Computed values

Within r²SCAN, ZrMo$_4$ (I4/m) is found to have a theoretical band gap of 0.00 eV.

epsilon-InSe (P-6m2) was studied in PBEsol+D3(BJ), where its theoretical band gap equals 0.29 eV. As measured, it has a band gap of 1.31 eV (4 K, near-band-edge photoluminescence peak).

Within HSE, ordered Cd$_{0.5}$Hg$_{0.5}$S$_{0.5}$Se$_{0.5}$ (P3m1) (biaxially strained by -1.6% in the (0001) plane) is found to have a theoretical band gap of 0.72 eV.

Within r²SCAN+SOC, Hg$_2$PbZn$_3$S$_6$ (P1) (with the lattice vectors of Zn$_3$CdHg$_2$S$_6$) is found to have a theoretical band gap of 1.18 eV.

Sc4Al3Ge (Pmm2) was studied in GGA-PBEsol, where its theoretical band gap equals 0.00 eV.

Within mTASK, gamma-Si$_3$N$_4$ (uniaxial strain ε = -0.8% along [110]) is found to have a theoretical band gap of 5.07 eV. In the lab, unstrained Si3N4 (cubic spinel, Fd-3m) shows a band gap of 4.8 eV (powder, soft X-ray absorption and emission spectroscopy).

CsBS$_2$ (Immm) was studied in WC, where its theoretical band gap equals 2.41 eV.

Within HSE, Bi$_8$Te$_3$ (R$\bar{3}$m) ((0001) biaxial strain, ε$_∥$ = -1.5%, ε$_⊥$ = 0) is found to have a theoretical band gap of 0.00 eV.

Within HSE, TiKRbCl$_6$ (I$\bar{4}$) is found to have a theoretical band gap of 3.57 eV.

Within LDA (VWN), InTi$_7$N$_2$ (Fm$\bar{3}$m) is found to have a theoretical band gap of 0.00 eV.

AlB$_2$N$_3$ (P$\bar{3}$m1) was studied in LDA, where its theoretical band gap equals 0.00 eV.

C10H20MgO12 (P-1) (at 1 GPa) was studied in HSE06+D3(BJ), where its theoretical band gap equals 4.21 eV.

TiScNa$_2$O$_4$ (P2/m) (biaxially strained by +2.4% in the (001) plane) was studied in HSE, where its theoretical band gap equals 2.28 eV.

AgC2N3 (Cmcm) (-1% uniaxial strain along [001]) was studied in TASK, where its theoretical band gap equals 4.17 eV.

Within r²SCAN, SnPb$_4$Se$_2$Te$_3$ (Imm2) is found to have a theoretical band gap of 0.60 eV.

AgPbI3 (Cmcm) was studied in HSE06@PBE, where its theoretical band gap equals 2.20 eV.

Within r²SCAN+rVV10, C$_{16}$H$_8$N$_2$ (P$\bar{1}$) is found to have a theoretical band gap of 1.52 eV.

Within r²SCAN+D3(BJ), HfS$_5$ (Cmcm) (with the lattice vectors of TiS$_5$) is found to have a theoretical band gap of 0.00 eV.

Within HSE06+D3, HfSe$_3$ (P2$_1$/m) (uniaxial [010] strain of +1.5%, laterally clamped) is found to have a theoretical band gap of 1.13 eV. When unstrained HfSe3 (ZrSe3 type, P21/m) is measured, the optical gap is 1.02 eV (diffuse reflectance spectroscopy).

Within MVS, Sn$_3$Hf$_2$Te$_{10}$ (P$\bar{3}$m1) (biaxially strained by +2% in the (0001) plane) (remark: doubtful: so small a gap may close between the k-points) is found to have a theoretical band gap of 0.09 eV.

Within AM05, NbHf$_2$ScO$_8$ (I$\bar{4}$m2) is found to have a theoretical band gap of 2.68 eV.

FeMo$_4$Nb$_5$ (P4/mmm) was studied in MS-PBEl, where its theoretical band gap equals 0.00 eV.

HgCs$_2$Se$_2$ (C2/m) (biaxially strained by +1.2% in the (001) plane) was studied in HSE, where its theoretical band gap equals 2.55 eV. As measured, unstrained HgCs2Se2 (Pbam) has a band gap of 2.9 eV (powder, diffuse reflectance).

Within MS-PBEl, Pb$_5$Se$_5$O (C2/m) is found to have a theoretical band gap of 0.00 eV.